Q: What does DFT (PBE) give for gallium niobate in P2₁/c (remark: doubtful: it includes the strain energy of another functional's geometry)?
A: The heat of formation is -2.15 eV/atom.

Task: estimate the DFT-LDA result for a 2D sheet of BiSbTe₃ (ε_biax = +1.6% in plane).
Answer: E_strain 3.624 meV/atom and avg. in-plane σ2D (tension > 0) 1.181 N/m

Q: What does HSE06@PBE give for MgZn4O5 in Cm (+0.5% biaxial strain in the (100) plane)?
A: The calculated min. direct gap is 2.894 eV.
In the lab, Zn0.8Mg0.2O (alloy, Fm-3m) shows a smallest direct gap of 4.73 eV (film, abstract says band gap).

Q: What does GFN1-xTB (tight binding) give for B1 silver chloride ((110)-plane biaxial strain: -1.5%)?
A: The E_strain is 1.513 meV/atom and the mean in-plane normal stress in the tension-positive convention is -0.759 GPa.

Q: What does DFT (PBEsol) give for TiNbAs2Cl2 in P2/m?
A: The volume is 18.9 Å³/atom.

Task: estimate the DFT (PBE) result for CN₂Zr₃ in C2/m (+2% [100] uniaxial strain).
Answer: volume 12.6 Å³/atom

Q: What does MACE-MPA-0 (machine-learned potential) give for CdZnGe2O6 in R3?
A: The volume is 11.1 Å³/atom.

Q: What does PBE+D3(BJ) give for AlSe₄Ta in P-6m2?
A: The volume is 20.8 Å³/atom.

Q: What does SevenNet-l3i5 (machine-learned potential) give for Ga2GeSiO7 in Cm?
A: The heat of formation is -1.99 eV/atom.

Q: What does DFT (PBEsol) give for gallium arsenide?
A: The Voigt–Reuss–Hill shear modulus is 43.18 GPa, the E_VRH is 107.2 GPa, the single-crystal elastic constant C11 is 109.3 GPa, the single-crystal elastic constant C12 is 49.16 GPa and the single-crystal elastic constant C44 is 55.03 GPa.
In experiments on GaAs (F-43m), the shear modulus is 46.6 GPa, the Young's modulus is 119 GPa (single crystal), the C11 is 118.1 GPa, the C12 is 53.8 GPa (zincblende, 300 K, recommended value) and the C44 is 59.52 GPa (zincblende, single crystal, 298 K, adiabatic).

Q: What does DFT (PBE) give for AuInSTe in R3m?
A: The heat of formation is -0.21 eV/atom.

Q: What does DFT (PBE) give for AlO₃V in Pnma?
A: The maximum spin magnetic moment on a single atom is 2.213 μB.

Q: What does vdW-DF-cx give for antifluorite magnesium stannide?
A: The volume is 26.2 Å³/atom.
Measurements on it find a volume of 25.73 Å³/atom (diffraction).

Task: estimate the vdW-DF-C09 result for FeLiN in P6₃mc (+1.5% [0001] uniaxial strain).
Answer: volume 10.6 Å³/atom

Task: estimate the DFT (PBE) result for ordered CeCl₁.₅Br₁.₅ in Pm (-1.2% [010] uniaxial strain).
Answer: DOS within ~0.2 eV of EF 1.496 states/eV per atom, spin polarization P close to the Fermi level 100 %, maximum spin magnetic moment on a single atom 0.985 μB, E_strain 0.151 meV/atom and axial stress under uniaxial loading (tensile positive) -0.314 GPa

Task: estimate the r2SCAN+rVV10 result for lead sulfate in Pmn2₁.
Answer: hole effective mass (harmonic mean over directions) 0.675 m_e, Voigt–Reuss–Hill shear modulus 16.38 GPa and E_VRH 44.53 GPa

Task: estimate the SevenNet-l3i5 (machine-learned potential) result for a 2D sheet of MoS₄Zr.
Answer: heat of formation -1.06 eV/atom

Task: estimate the SevenNet-l3i5 (machine-learned potential) result for CuAu-ordered GaSb₀.₅As₀.₅ in P-4m2.
Answer: volume 26.6 Å³/atom

Q: What does MACE-MPA-0 (machine-learned potential) give for AlN₆Sc₄Y in P4mm ((001)-plane biaxial strain: +2%)?
A: The volume is 12.1 Å³/atom.

Q: What does PW91 give for Al₃AsP₂ in P3m1 ((0001)-plane biaxial strain: -3.6%)?
A: The volume is 20.6 Å³/atom.

Q: What does HSE06@PBE give for gallium phosphide?
A: The calculated min. direct gap is 2.413 eV.
Experiment gives it a smallest direct gap of 2.78 eV (zincblende, 300 K, at zone centre).

Task: estimate the DFT (PBE) result for ordered Si₀.₅Ge₀.₅ in Ama2 (applied [001]–[010] shear of +4.5%).
Answer: mean nearest-neighbour distance 2.399 Å, shortest Si–neighbor distance in the first coordination shell 2.359 Å and longest Si bond length in the first coordination shell 2.483 Å

Task: estimate the DFT (PBE) result for ordered Hf₀.₅Zr₀.₅O₂ in Pmmn (remark: doubtful).
Answer: hole effective mass (harmonic mean over directions) 1.250 m_e

Q: What does MACE-MPA-0 (machine-learned potential) give for potassium hexachlorotellurate in Fm-3m?
A: The longitudinal wave speed cL in a polycrystal is 2.349 km/s, the isotropic aggregate VS is 1.190 km/s and the θD^el is 125.9 K.